In the lab, SrGa2O4 (P21/c) shows a volume of 14.42 Å³/atom (diffraction).
Task: estimate the DFT (r2SCAN) result for tetragonal SrGa₂O₄ [#82].
Answer: volume 15 Å³ per atom